Calculated properties

Ca$_2$Ir$_2$AlSi (P4mm) | PET-MAD-S 1.6 (machine-learned potential) | atomic volume 21.2 Å³/atom
TiS (P$\bar{6}$m2) | MACE-MPA-0 (machine-learned potential) | atomic volume 15.0 Å³/atom [experiment: TiS (R-3m): volume = 14.86 Å³/atom (diffraction)]
W$_2$IrRh (P4/mmm) | optB88-vdW | atomic volume 15.1 Å³/atom
SiF$_4$ (I$\bar{4}$3m), pressure: 6 GPa | rVV10 | atomic volume 12.0 Å³/atom
SiSTe (R$\bar{3}$m), (0001) in-plane biaxial strain of +1.5% | vdW-DF3-opt2 | atomic volume 22.9 Å³/atom
GaSb | r²SCAN+rVV10 | atomic volume 28.5 Å³/atom
In$_3$GaAlSb$_5$ (Cm) | PET-OMat-S+D3(BJ) (machine-learned potential) | atomic volume 32.5 Å³/atom
TaRu$_2$In (Fm$\bar{3}$m) | r²SCAN | atomic volume 15.8 Å³/atom
SrTa$_2$O$_6$ (C2/m) | r²SCAN | atomic volume 14.8 Å³/atom [experiment: SrTa2O6 (Pnma): volume = 13.12 Å³/atom (diffraction)]
LaTaO4 (P2/c) | PBEsol | atomic volume 13.5 Å³/atom [experiment: LaTaO4 (Cmc21): volume = 13.70 Å³/atom (diffraction)]
Cs$_2$CdSe$_2$ (Ibam) | SCAN+rVV10 | atomic volume 37.9 Å³/atom
MgSnSe$_2$ (R$\bar{3}$m) | LDA | atomic volume 23.5 Å³/atom
WNi$_3$Ga$_2$ (P4/mmm) | PBEsol | atomic volume 12.2 Å³/atom
AuGeSb (P3m1) | HSE06 | atomic volume 21.8 Å³/atom
Ag$_2$ZnCl$_4$ (I$\bar{4}$2m) | HSE06 | atomic volume 29.2 Å³/atom
FrScSe$_2$ (R$\bar{3}$m) | r²SCAN+D3(BJ)-ATM | atomic volume 29.6 Å³/atom
Co$_8$Sn (I4/mmm) | PBEsol | atomic volume 11.3 Å³/atom
Cs$_2$CoS$_2$F (P$\bar{3}$m1) | ωB97X | atomic volume 22.4 Å³/atom
Mg$_4$IrPtSi$_2$ (P$\bar{6}$m2) | SCAN+rVV10 | atomic volume 16.3 Å³/atom
Zr$_4$RuCu (Cmmm), (100) in-plane biaxial strain of +1% | MS0 | atomic volume 19.3 Å³/atom
RbSrCO3F (P-6m2) | r²SCAN | atomic volume 16.6 Å³/atom [experiment: volume = 16.65 Å³/atom (293 K, diffraction)]
La$_2$Ag$_2$SiAl (P3m1) | PBEsol | atomic volume 23.6 Å³/atom
SnGe5 (P3m1) | r²SCAN | atomic volume 24.9 Å³/atom
Co3Al (I4/mmm) | HSEsol (remark: doubtful) | atomic volume 11.4 Å³/atom